DFT results

DFT (PBEsol) gives Sn4Ge10SiC in Pm (remark: doubtful: the cell and its end members may not have kept one structure) a mixing energy relative to Sn2Ge5Si and Sn2Ge5C in the Pm structure of -59.21 meV/atom.

DFT (PBEsol) gives a neutral Zn interstitial in ZnCd3S4 in P-42m (-0.5% biaxial strain in the (001) plane, 32-atom supercell) a calculated largest energy gap near the Fermi level of 0.933 eV and a calculated occupied-unoccupied gap of 0.933 eV.

DFT-LDA predicts that neutral antisite Se on the Cd sublattice (site 1 of 6) in Cd6SSe3Te2 in P3m1 (supercell size: 36 atoms, reference: pure elements) (remark: doubtful: it includes the strain energy of another functional's geometry) has an E_f of 2.97 eV.

DFT (PBEsol) gives SnGaCa2 in Amm2 an average volume per atom of 27.6 Å³/atom.

DFT (PBEsol) gives MnHf5As4 in C2/m a N(E) within ~0.4 eV of EF of 0.532 states/eV per atom, a spin polarisation in the vicinity of the Fermi level of 10.33 % and a highest spin moment of any atom of 1.784 μ_B.

revPBE predicts that a (001) film of PbSe (about 9 Å thick, with Sr for the outermost Pb) has an electron affinity of 2.66 eV.

optB88-vdW gives Co3Al in Pm-3m a formation energy from the elements of -0.19 eV atom⁻¹.

DFT (PBE) predicts that a Mo-on-Ti substitution in C54-TiSi2 (1-in-12 replacement) has a substitution energy of 0.17 eV.

DFT (PBEsol) gives the (10-10) surface of MgCd2O3 in P-3m1 (11.2 Å film) a calculated electronic band gap of 0.00 eV.

PBE+D3(BJ) predicts that an Al3AsSb2(11-20) slab in P3m1 (10.6 Å thick) (remark: doubtful: it includes the strain energy of another functional's geometry) has a surface energy per unit area of 0.75 J m⁻².

MACE-MPA-0 (machine-learned potential) gives the (11-20) surface of Mg2CdZnO4 in P3m1 (6.7 Å film) a surface energy per unit area of 0.96 J m⁻².

PBE+D3(BJ) gives In3Ga3S2Se4 in Cm a mean nearest-neighbour (NN) distance of gallium for a coordination number of 4 of 2.509 Å.

revTPSS predicts that an In3P2As(010) slab in Imm2 (18.9 Å thick) (remark: doubtful: it includes the strain energy of another functional's geometry) has a surface energy per unit area of 0.58 J m⁻².

DFT (PBE) gives a TaTiGe2Si2(100) slab in C2 (4.3 Å thick) a work function Φ of 4.19 eV.

DFT (PBE) gives neutral antisite Bi on the Lu sublattice in Bi2LuO4Cl in P4/mmm (supercell size: 32 atoms, reference: pure elements) an E_f of 6.61 eV.

DFT (PBE) gives a Ta2Si(101) slab in I4/mcm (3.9 Å thick) a work function Φ of 4.13 eV.

PET-MAD-S 1.6 (machine-learned potential) predicts that a Ta3B4(010) slab in Immm (8.2 Å thick) has a surface energy per unit area of 3.88 J m⁻².

PET-OMAD-S (machine-learned potential) gives the (010) surface of Li2Ga in Cmcm (9.4 Å film) a surface energy per unit area of 1.20 J m⁻².

optB88-vdW predicts that NbTa in Pm-3m has an average volume per atom of 18.1 Å³/atom.

DFT (PBEsol) gives a Ge-on-P substitution (next to 1 B) in AlBP2 in C2/m (Ge doping level: 12.5%) a unit-cell parameter a of 12.02 Å, a length of lattice vector b of 3.326 Å, a lattice constant c of 6.349 Å, a mean shortest interatomic distance from the doping site of 2.046 Å and a relative variation of the volume per atom of 0.864 %.

optB88-vdW predicts that a RuMoN2(11-20) slab in P6_3/mmc (5.7 Å thick) has a N(E) within ~0.2 eV of EF of 0.612 states/eV per atom.

PET-OMAD-S+D3(BJ) (machine-learned potential) gives Al2InSc2N5 in Cm a formation energy from the elements of -1.37 eV atom⁻¹.

DFT (PBEsol) predicts that a chalcopyrite MgSiN2(110) slab (9.8 Å thick) has a surface energy per unit area of 2.22 J m⁻².

r2SCAN+D3(BJ) predicts that 2H-NbS2 in P6_3/mmc has a N(E) within ~0.2 eV of EF of 0.891 states/eV per atom.

DFT (PBE) predicts that the (100) surface of Li2Ag5 in C2/m (14.6 Å film) has a work function Φ of 3.91 eV.

PET-OMAD-S (machine-learned potential) predicts that Pd4Si3Ge in R3 has a transverse elastic wave velocity in the polycrystal of 1.625 km/s and a Debye characteristic temperature from elastic data of 226.7 K.

PW91 gives La4Hf3TiO14 in R-3m a formation energy from the elements of -3.59 eV atom⁻¹.

revPBE gives Cu2Co in P-3m1 a formation energy from the elements of 0.11 eV atom⁻¹.

rev-vdW-DF2 gives a 2D sheet of 2H-WS2 (3-layer) an electron affinity of 4.24 eV. Experiment gives WS2 (R3m) an electron affinity of 3.62 eV (film, 1 layer, inverse photoemission with UPS).

vdW-DF-cx predicts that a SnGeO4(100) slab in Cmmm (9.8 Å thick) (remark: doubtful: it includes the strain energy of another functional's geometry) has a surface energy per unit area of 1.38 J m⁻².

DFT (PBE) predicts that a neutral Al interstitial in Al4SiO8 in C2/m (periodic cell with 26 atoms) (remark: doubtful) has a M_tot per cell of 0.500 μ_B and a highest spin moment of any atom of 0.018 μ_B.

PET-OMat-S (machine-learned potential) predicts that an In2BaSiGe(100) slab in I4mm (4.6 Å thick) has a surface energy per unit area of 0.36 J m⁻².